DFT results

We ran DFT (r2SCAN) on NiPd6Sn [P4/mmm] and found that its volume is 15 Å³/atom.
When orthorhombic LaIrAl [Pnma] is calculated with DFT (r2SCAN), the volume is 21 Å³/atom.
When hexagonal Mg<sub>3</sub>Rh [P6<sub>3</sub>cm] is calculated with DFT (r2SCAN), the volume is 18 Å³/atom. Experiment gives it a volume of 18.62 Å³/atom (diffraction).
When monoclinic Rb<sub>2</sub>NdYS<sub>4</sub> [P2/m] is calculated with r²SCAN+rVV10, the volume is 28 Å³/atom.
We ran DFT (r2SCAN) on rhombohedral BiMgRh<sub>2</sub>O<sub>6</sub> [R3] and found that its volume is 11 Å³/atom.
We ran DFT (r2SCAN) on tetragonal HfNiRh<sub>4</sub>Zn<sub>2</sub> [P4/mmm] and found that its volume is 14 Å³/atom.
When monoclinic (NH<sub>4</sub>)<sub>4</sub>P<sub>2</sub>O<sub>7</sub> [C2/c] is calculated with r²SCAN+rVV10, the volume is 9 Å³/atom. Experiment gives it a volume of 8.68 Å³/atom (diffraction).
When hexagonal TiNiIn [P-62m] is calculated with DFT (r2SCAN), the volume is 16 Å³/atom.
We ran DFT (r2SCAN) on Ca2GaN [P21/m] and found that its volume is 22 Å³/atom.
We ran r²SCAN+rVV10 on orthorhombic HfBi<sub>2</sub> [Pnnm] and found that its volume is 26 Å³/atom.
We ran DFT (r2SCAN) on trigonal BaSrZn<sub>2</sub>In<sub>2</sub> [P-3m1] and found that its volume is 29 Å³/atom.
When tetragonal Ta<sub>5</sub>Ru<sub>4</sub>Rh [P4/mmm] is calculated with DFT (r2SCAN), the volume is 16 Å³/atom.
When orthorhombic PtRh<sub>2</sub>Te<sub>2</sub> [Ibam] is calculated with DFT (r2SCAN), the volume is 19 Å³/atom.
We ran r²SCAN+rVV10 on triclinic C<sub>14</sub>H<sub>8</sub>Cl<sub>4</sub>N<sub>2</sub>OS [P-1] and found that its volume is 12 Å³/atom.
We ran DFT (r2SCAN) on orthorhombic HfCoSi [Pnma] and found that its volume is 14 Å³/atom.
When monoclinic Cr<sub>3</sub>NiN [P2<sub>1</sub>/m] is calculated with DFT (r2SCAN), the volume is 11 Å³/atom.
When hexagonal Fe<sub>3</sub>Sn is calculated with DFT (r2SCAN), the volume is 14 Å³/atom. In experiments on it, the volume is 13.98 Å³/atom (diffraction).
We ran DFT (r2SCAN) on orthorhombic CeYPdSe<sub>3</sub> [Cmcm] and found that its volume is 23 Å³/atom.
We ran DFT (r2SCAN) on Y4Ir3 [R-3m] and found that its volume is 22 Å³/atom.
When orthorhombic Rb<sub>2</sub>LiMnCl<sub>5</sub> [Cmc2<sub>1</sub>] is calculated with r²SCAN+U+rVV10, the volume is 27 Å³/atom.
We ran DFT (r2SCAN) on Ti4Ni3Ir [R-3m] and found that its volume is 14 Å³/atom.
When trigonal Cs<sub>3</sub>KCr<sub>2</sub>O<sub>8</sub> [P-3m1] is calculated with DFT (r2SCAN), the volume is 20 Å³/atom.
When orthorhombic MnSn<sub>2</sub>SbO<sub>8</sub> [Cmmm] is calculated with r²SCAN+U, the volume is 12 Å³/atom.
We ran DFT (r2SCAN) on orthorhombic V<sub>6</sub>IrGa [Amm2] and found that its volume is 13 Å³/atom.
When tetragonal ScFe<sub>4</sub>Ge<sub>2</sub> [P4<sub>2</sub>/mnm] is calculated with DFT (r2SCAN), the volume is 14 Å³/atom.
When tetragonal Rb<sub>2</sub>NbBr<sub>4</sub>Cl<sub>2</sub> [I4/mmm] is calculated with r²SCAN+rVV10, the volume is 31 Å³/atom.
We ran r²SCAN+U+rVV10 on Cr3(PO4)4 [Cccm] and found that its volume is 14 Å³/atom.
We ran DFT (r2SCAN) on tetragonal Ca<sub>2</sub>Ni<sub>3</sub>IrGe<sub>4</sub> [P-4m2] and found that its volume is 16 Å³/atom.
We ran DFT (r2SCAN) on orthorhombic La<sub>2</sub>Ag<sub>2</sub>Sn [Immm] and found that its volume is 27 Å³/atom.
We ran DFT (r2SCAN) on monoclinic Mg<sub>5</sub>Sn<sub>6</sub> [C2/m] and found that its volume is 25 Å³/atom.
When cubic Cs<sub>4</sub>In<sub>3</sub>PuBr<sub>12</sub> [Im-3m] is calculated with r²SCAN+U, the volume is 39 Å³/atom.
When Pt2Cm5O12 [C2/m] is calculated with DFT (r2SCAN), the volume is 14 Å³/atom.